{"compound": "CuPt-type In0.5Al0.5P", "observed": "In0.5Al0.5P (zincblende random alloy, F-43m): smallest direct gap = 2.6 eV (film, low-temperature optical absorption)", "method": "rSCAN", "calculated lowest direct band-gap energy E_dir [eV]": 2.073}
{"compound": "Rb2NaLiTe2", "space_group": "P-4m2", "method": "PBEsol", "V/N [A^3/atom]": 34}